DFT results

| Crystal | Symmetry | System | experimental value | Method | Remark | Result |
|---|---|---|---|---|---|---|
| Ti3CrTe8 | R-3m, rhombohedral | neutral O interstitial defect, periodic cell with 24 atoms | - | rVV10 | - | maximum host-atom displacement 1.337 Å |
| Fe2Pt | I41/amd, tetragonal | (001) surface plane, 5.6-Å-thick slab | - | r²SCAN | - | surface formation energy 2.00 J/m2 |
| Ag2SnTe3 | Cmc21, orthorhombic | - | Ag2SnTe3 (phase not stated): band gap 0.08 eV (electrical) | LDA | doubtful: the gap is so narrow that the bands may be crossed or inverted | calculated band-gap energy 0.05 eV |
| Au4CuInSn6 | R3, rhombohedral | Pt replacing Au (site 1 of 4), sublattice concentration 1/8 | - | HSE | - | DOS within ~0.4 eV of EF 0.332 states/eV per atom |
| KAgSe | P4/nmm, tetragonal | (100) surface plane, 4.4-Å-thick slab | - | MACE-MPA-0+D3(BJ) (machine-learned potential) | - | surface formation energy 0.54 J/m2 |
| Mo2AlC | R3m, rhombohedral | (11-20) surface plane, 6.0-Å-thick slab | - | r²SCAN+SOC | - | work function Φ 3.93 eV |
| MnAl2O4 spinel | Fd-3m, cubic | - | C12 164.8 GPa (single crystal, Brillouin scattering) | HSE | not the ground state; doubtful: two programs disagree under PBEsol | elastic constant C12 166.5 GPa; Hill-averaged Poisson ratio 0.314; longitudinal acoustic velocity (polycrystalline average) 8.715 km/s |
| MgIn2As2 | - | slab model of the (10-10) surface, thickness ≈ 10 Å, indices referred to the ordered cell | - | HSE | - | work function Φ 5.07 eV |
| GeSi5 | P2, monoclinic | In replacing Ge, sublattice concentration 1/8 | - | AM05 | doubtful: it includes the strain energy of another functional's geometry | substitutional energy 1.26 eV |
| Hf5TiN6 | P-6m2, hexagonal | Zr replacing Hf (site 3 of 3), sublattice concentration 1/20 | - | GGA-PBEsol | - | substitutional energy -0.05 eV |
| Sc5HfCu4 | P4/mmm, tetragonal | Nb replacing Hf, sublattice concentration 1/4 | - | PET-OMat-S (machine-learned potential) | - | substitutional energy 0.26 eV |
| In3Ga5Se6S2 | Pm | neutral Se vacancy (site 5 of 6), 32-atom cell, from the pure elements | - | r²SCAN+D3(BJ) | - | E_f 2.28 eV |
| Mo3Zn | Pm-3n, cubic | neutral O interstitial defect, periodic cell with 32 atoms | - | GGA-PBEsol | - | DOS within ~0.4 eV of EF 0.654 states/eV per atom |
| Zn4Si3GeO12 | Cm, monoclinic | - | - | PBEsol0 | - | calculated band-gap energy 5.93 eV |
| Sn5Pb3Se8 | Cm, monoclinic | - | - | rev-vdW-DF2 | doubtful: the cell and its end members may not have kept one structure | mixing enthalpy with respect to Pnma SnSe and Pnma PbSe 13.35 meV per atom |
| Rb2NbO3F | I4mm | (100) surface, 10.0 Å film | - | LDA | doubtful: it includes the strain energy of another functional's geometry | surface formation energy 0.86 J/m2 |